- BiCs$_{2}$O$_{4}$V (C2): PET-OMat-S+D3(BJ) (machine-learned potential) Hill-averaged shear modulus G$_{H}$ 12.38 GPa, E$_{VRH}$ 31.52 GPa, ν$_{H}$ 0.273, aggregate compressional wave velocity V$_{P}$ 2.786 km/s, transverse sound velocity v$_{t}$ of the polycrystalline aggregate 1.556 km/s, elastic-constant Debye temperature T$_{D}$ 178.9 K
- Ga$_{3}$O$_{6}$Sc (R32): MACE-MPA-0+D3(BJ) (machine-learned potential) Hill-averaged shear modulus G$_{H}$ 81.63 GPa, E$_{VRH}$ 215.0 GPa, frequency of the highest optical mode at Γ in the computed cell 691.6 cm-1, ΔE relative to the R3 configuration 6.430 meV per atom, ν$_{H}$ 0.317, aggregate compressional wave velocity V$_{P}$ 7.340 km/s
- Ni$_{3}$Pd (P$\bar{6}$m2): PET-OMat-S (machine-learned potential) Hill-averaged shear modulus G$_{H}$ 63.04 GPa, E$_{VRH}$ 170.2 GPa, elastic constant C$_{11}$ 289.3 GPa, elastic constant C$_{12}$ 151.6 GPa, elastic constant C$_{13}$ 126.3 GPa, elastic constant C$_{33}$ 310.9 GPa
- HfTaNb2Si8 (Imm2): MACE-MPA-0 (machine-learned potential) Hill-averaged shear modulus G$_{H}$ 90.67 GPa, E$_{VRH}$ 231.5 GPa, ν$_{H}$ 0.276, aggregate compressional wave velocity V$_{P}$ 6.462 km/s, transverse sound velocity v$_{t}$ of the polycrystalline aggregate 3.592 km/s, elastic-constant Debye temperature T$_{D}$ 481.2 K
- MoS$_{4}$Ti (P$\bar{6}$m2), keeping the WMoS$_{4}$ lattice: PBE+D3(BJ) Hill-averaged shear modulus G$_{H}$ 29.79 GPa, E$_{VRH}$ 76.17 GPa, elastic constant C$_{11}$ 205.4 GPa, elastic constant C$_{12}$ 67.62 GPa, elastic constant C$_{13}$ 11.73 GPa, elastic constant C$_{33}$ 53.03 GPa
- BaSrNiSbO6 (F-43m, cubic): MACE-MPA-0 (machine-learned potential) Hill-averaged shear modulus G$_{H}$ 62.29 GPa, E$_{VRH}$ 157.9 GPa, elastic constant C$_{11}$ 178.4 GPa, elastic constant C$_{12}$ 80.77 GPa, elastic constant C$_{44}$ 73.31 GPa
- GeO$_{4}$Si (F$\bar{4}$3m): GGA-PBEsol Hill-averaged shear modulus G$_{H}$ 41.01 GPa, E$_{VRH}$ 111.5 GPa, elastic constant C$_{11}$ 159.6 GPa, elastic constant C$_{12}$ 117.5 GPa, elastic constant C$_{44}$ 63.92 GPa
- CoNi$_{2}$RuSi$_{8}$ (R$\bar{3}$m): MACE-MPA-0 (machine-learned potential) Hill-averaged shear modulus G$_{H}$ 39.11 GPa, E$_{VRH}$ 108.9 GPa, elastic constant C$_{11}$ 214.4 GPa, elastic constant C$_{12}$ 135.9 GPa, elastic constant C$_{13}$ 140.2 GPa, elastic constant C$_{33}$ 260.0 GPa
- Fe$_{2}$MnPt (P3m1): SevenNet-0 (machine-learned potential) Hill-averaged shear modulus G$_{H}$ 51.46 GPa, E$_{VRH}$ 138.3 GPa, elastic constant C$_{11}$ 235.2 GPa, elastic constant C$_{12}$ 135.1 GPa, elastic constant C$_{13}$ 67.51 GPa, elastic constant C$_{33}$ 322.1 GPa
- Cs2NaAlF6 (Fm-3m), on the lattice of Cs2NaFeF6: DFT-LDA Hill-averaged shear modulus G$_{H}$ 19.82 GPa, E$_{VRH}$ 51.76 GPa, elastic constant C$_{11}$ 58.96 GPa, elastic constant C$_{12}$ 37.04 GPa, elastic constant C$_{44}$ 29.47 GPa
- CaCdO$_{4}$Zn$_{2}$ (Pm): SevenNet-0 (machine-learned potential) Hill-averaged shear modulus G$_{H}$ 21.56 GPa, E$_{VRH}$ 59.43 GPa, ν$_{H}$ 0.378, aggregate compressional wave velocity V$_{P}$ 4.698 km/s, transverse sound velocity v$_{t}$ of the polycrystalline aggregate 2.078 km/s, elastic-constant Debye temperature T$_{D}$ 286.8 K
- Ge$_{2}$O$_{6}$PbSr (P4/mmm): GGA-PBE Hill-averaged shear modulus G$_{H}$ 108.5 GPa, E$_{VRH}$ 264.6 GPa, elastic constant C$_{11}$ 261.6 GPa, elastic constant C$_{12}$ 104.3 GPa, elastic constant C$_{13}$ 105.2 GPa, elastic constant C$_{33}$ 262.8 GPa
- rhombohedral germanium monoselenide: GGA-PBE Hill-averaged shear modulus G$_{H}$ 24.22 GPa, E$_{VRH}$ 59.16 GPa, elastic constant C$_{11}$ 95.69 GPa, elastic constant C$_{12}$ 23.93 GPa, elastic constant C$_{13}$ 21.25 GPa
- bismuth oxyselenide (I4/mmm): GGA-PBEsol Hill-averaged shear modulus G$_{H}$ 34.72 GPa, E$_{VRH}$ 91.98 GPa, elastic constant C$_{11}$ 164.3 GPa, elastic constant C$_{12}$ 78.65 GPa, elastic constant C$_{13}$ 47.75 GPa [measured: Young's modulus = 59.9 GPa]
- AsGaLa$_{2}$Pd$_{2}$ (Imm2): SevenNet-0 (machine-learned potential) Hill-averaged shear modulus G$_{H}$ 16.30 GPa, E$_{VRH}$ 45.69 GPa
- Al$_{3}$InO$_{6}$ (Cm): MACE-MPA-0+D3(BJ) (machine-learned potential) Hill-averaged shear modulus G$_{H}$ 47.98 GPa, E$_{VRH}$ 129.9 GPa
- Al$_{2}$InN$_{5}$Sc$_{2}$ (R$\bar{3}$m): PET-OMat-S+D3(BJ) (machine-learned potential) Hill-averaged shear modulus G$_{H}$ 146.4 GPa, E$_{VRH}$ 356.5 GPa, elastic constant C$_{11}$ 426.0 GPa, elastic constant C$_{12}$ 129.1 GPa, elastic constant C$_{13}$ 83.51 GPa, elastic constant C$_{33}$ 448.8 GPa
- CuAu-ordered AlGaN$_{2}$: GGA-PBE Hill-averaged shear modulus G$_{H}$ 110.8 GPa, E$_{VRH}$ 276.4 GPa, elastic constant C$_{11}$ 366.7 GPa, elastic constant C$_{12}$ 43.04 GPa, elastic constant C$_{13}$ 139.6 GPa
- Co$_{2}$Si$_{6}$Zr (P$\bar{3}$m1): PET-OMat-S (machine-learned potential) Hill-averaged shear modulus G$_{H}$ 61.05 GPa, E$_{VRH}$ 159.4 GPa, elastic constant C$_{11}$ 207.7 GPa, elastic constant C$_{12}$ 115.1 GPa, elastic constant C$_{13}$ 83.86 GPa, elastic constant C$_{33}$ 250.8 GPa
- AlCoNi$_{2}$ (R$\bar{3}$m): PET-OMat-S (machine-learned potential) Hill-averaged shear modulus G$_{H}$ 73.88 GPa, E$_{VRH}$ 193.3 GPa, elastic constant C$_{11}$ 273.1 GPa, elastic constant C$_{12}$ 119.3 GPa, elastic constant C$_{13}$ 94.07 GPa, elastic constant C$_{33}$ 357.9 GPa
- HfGeSi (F222): PET-OMat-S (machine-learned potential) Hill-averaged shear modulus G$_{H}$ 84.11 GPa, E$_{VRH}$ 205.7 GPa
- AuC$_{4}$Cs$_{4}$Rh (P$\bar{3}$m1): PET-OMat-S (machine-learned potential) Hill-averaged shear modulus G$_{H}$ 9.96 GPa, E$_{VRH}$ 26.91 GPa, elastic constant C$_{11}$ 28.88 GPa, elastic constant C$_{12}$ 19.39 GPa, elastic constant C$_{13}$ 6.89 GPa, elastic constant C$_{33}$ 210.1 GPa
- orthorhombic germanium monotelluride: rev-vdW-DF2 Hill-averaged shear modulus G$_{H}$ 34.95 GPa, E$_{VRH}$ 75.10 GPa, ν$_{H}$ 0.074 [measured: GeTe (R3m): shear modulus = 23.4 GPa (ultrasonic pulse-echo time of flight), Poisson's ratio = 0.27 (resonant ultrasound spectroscopy at room temperature); GeTe (rhombohedral, R3m): Young's modulus = 58.5 GPa (ceramic, 300 K, derived from ultrasonic sound velocities)]
- AuGe$_{2}$IrZn$_{2}$ (R3m): PET-OMat-S (machine-learned potential) Hill-averaged shear modulus G$_{H}$ 16.85 GPa, E$_{VRH}$ 47.75 GPa, elastic constant C$_{11}$ 126.9 GPa, elastic constant C$_{12}$ 84.76 GPa, elastic constant C$_{13}$ 78.96 GPa, elastic constant C$_{33}$ 120.9 GPa
- As$_{4}$GaIn$_{3}$ (Pmm2): r²SCAN+rVV10 Hill-averaged shear modulus G$_{H}$ 32.12 GPa, E$_{VRH}$ 82.42 GPa, ν$_{H}$ 0.283, calculated Vickers hardness (empirical relation) 4.850 GPa, aggregate compressional wave velocity V$_{P}$ 4.373 km/s
- TaNbP2 (P3m1): MACE-MPA-0 (machine-learned potential) Hill-averaged shear modulus G$_{H}$ 81.68 GPa, E$_{VRH}$ 208.6 GPa, elastic constant C$_{11}$ 279.3 GPa, elastic constant C$_{12}$ 87.73 GPa, elastic constant C$_{13}$ 104.2 GPa, elastic constant C$_{33}$ 253.8 GPa
- GeS$_{5}$Se$_{3}$Sn$_{3}$ (Pm): MACE-MPA-0+D3(BJ) (machine-learned potential) Hill-averaged shear modulus G$_{H}$ 20.77 GPa, E$_{VRH}$ 51.95 GPa, ν$_{H}$ 0.251
- S$_{6}$Se$_{2}$Sn$_{3}$Ti (Cm): PET-MAD-S 1.6+D3(BJ) (machine-learned potential) Hill-averaged shear modulus G$_{H}$ 27.90 GPa, E$_{VRH}$ 69.90 GPa
- WZ indium(III) phosphide: MACE-MPA-0 (machine-learned potential) Hill-averaged shear modulus G$_{H}$ 28.24 GPa, E$_{VRH}$ 74.01 GPa, elastic constant C$_{11}$ 105.4 GPa, elastic constant C$_{12}$ 55.41 GPa, elastic constant C$_{13}$ 37.12 GPa, elastic constant C$_{33}$ 115.7 GPa [measured: InP (F-43m): shear modulus = 34.3 GPa (isotropic average of measured elastic constants); InP (zincblende, F-43m): Young's modulus = 93.8 GPa (isotropic polycrystal average)]
- 3R graphite (carbon), initialized in form 1 of R$\bar{3}$m: r²SCAN+rVV10 Hill-averaged shear modulus G$_{H}$ 122.6 GPa, E$_{VRH}$ 295.3 GPa, elastic constant C$_{11}$ 1110 GPa, elastic constant C$_{12}$ 189.4 GPa, elastic constant C$_{13}$ -4.93 GPa, elastic constant C$_{33}$ 45.25 GPa [measured: C (diamond, Fd-3m): shear modulus = 534 GPa (natural diamond), Young's modulus = 1200 GPa (approximate value)]
- GaLu$_{3}$N$_{4}$ (Pm$\bar{3}$m): MACE-MPA-0 (machine-learned potential) Hill-averaged shear modulus G$_{H}$ 126.2 GPa, E$_{VRH}$ 310.4 GPa, elastic constant C$_{11}$ 370.8 GPa, elastic constant C$_{12}$ 102.1 GPa, elastic constant C$_{44}$ 121.0 GPa
- INb$_{2}$Se$_{8}$ (I422): PET-OMat-S (machine-learned potential) Hill-averaged shear modulus G$_{H}$ 5.77 GPa, E$_{VRH}$ 15.35 GPa, elastic constant C$_{11}$ 17.93 GPa, elastic constant C$_{12}$ 11.12 GPa, elastic constant C$_{13}$ 4.73 GPa, elastic constant C$_{33}$ 73.81 GPa